DFT results

| Crystal | Space group | System | Method | Remark | Result | experiment |
|---|---|---|---|---|---|---|
| lanthanum platinum silicide (LaPt4Si) | Cmmm | - | DFT-LDA | - | average DOS within approximately ±0.4 eV of the Fermi level 0.412 states/eV per atom | - |
| Ta-Nb compound Ta2Nb | I4/mmm | - | DFT (PBEsol) | - | average DOS within approximately ±0.2 eV of the Fermi level 1.387 states/eV per atom; mean Fermi speed 4.891 10⁵ m/s; Hill shear modulus 62.03 GPa; VRH-averaged elastic modulus E 168.6 GPa; elastic constant C11 287.2 GPa; elastic constant C12 150.0 GPa | - |
| B8 MgTe | - | Ta on the Mg site, 1 out of 36 | HSE06 hybrid DFT | - | theoretical largest energy gap near the Fermi level 0.600 eV; net spin magnetic moment per cell 3 μ_B; maximum site-projected spin moment 1.965 μ_B | undoped MgTe (F-43m): band gap = 3.67 eV (2 K) |
| Cd4Zn2S5Te | P3m1 | neutral Zn vacancy (next to 4 S), 36-atom cell | DFT-LDA | doubtful: the moment doesn't fit the electron count, so bands are partly filled on this k-mesh | net spin magnetic moment per cell 1.132 μ_B; maximum site-projected spin moment 0.176 μ_B | - |
| mercury gallium selenide (HgGa2Se2) | C2/m | - | DFT-LDA | doubtful: it includes the strain energy of another functional's geometry | formation enthalpy -0.35 eV atom⁻¹ | - |
| yttrium platinum zinc silicide (Y3PtZn3Si2) | P-62m | (10-10)-oriented surface, slab thickness = 11.7 Å | HSE06 hybrid DFT | - | average DOS within approximately ±0.2 eV of the Fermi level 0.330 states/eV per atom | - |
| Au-Cu compound Au5Cu2 | C2/c | (1 1 0)-oriented surface, slab thickness = 8.9 Å | r2SCAN meta-GGA | - | theoretical electronic band gap 0.00 eV | - |
| Ti-Nb-Pt compound Ti4Nb3Pt2 | P-3m1 | (10-10)-oriented surface, slab thickness = 7.7 Å | AM05 | - | average DOS within approximately ±0.2 eV of the Fermi level 0.975 states/eV per atom | - |
| O4SbSc | I41md | neutral Sb vacancy, 24-atom supercell | DFT (PBEsol) | - | net spin magnetic moment per cell 5 μ_B; maximum site-projected spin moment 0.906 μ_B | - |
| In-Ga-Sn compound In12GaSn3 | P4/mmm | - | mBEEF | doubtful | average DOS within approximately ±0.4 eV of the Fermi level 0.489 states/eV per atom | - |
| TaCu | P4/nmm | (110) surface, 7.9 Å film | DFT (PBEsol) | - | surface energy γ 2.41 J m⁻² | - |
| lead tin selenide (Pb2SnSe3) | P2/m | S on the Se site (site 3 of 4), 1 out of 12 | r2SCAN meta-GGA | doubtful: the cells may differ in a second way, such as a distortion that only some of them made, so their differences needn't come from the stated change | substitutional energy -0.05 eV | - |
| La-Rh-Pt-Sn compound La3RhPt2Sn3 | P-62m | - | HSE06 hybrid DFT | - | average DOS within approximately ±0.2 eV of the Fermi level 0.267 states/eV per atom | - |
| Co-Cu compound Co2Cu5 | I4/mmm | (1 1 0)-oriented surface, slab thickness = 8.8 Å | r2SCAN+rVV10 | - | net magnetization 0.53 μB per atom | - |
| HfPtSe2Te2 | Cm | nanosheet, 3 layers thick | r2SCAN+D3(BJ) | - | mean nearest-neighbour (NN) spacing 2.606 Å; thickness t measured between outermost atomic centres 16.12 Å; average layer-to-layer distance 6.359 Å | - |
| Pt2Pd5Al | Pbam | neutral Pd vacancy (site 3 of 3), 32-atom cell, from the pure elements | r2SCAN meta-GGA | - | E_f 1.27 eV | - |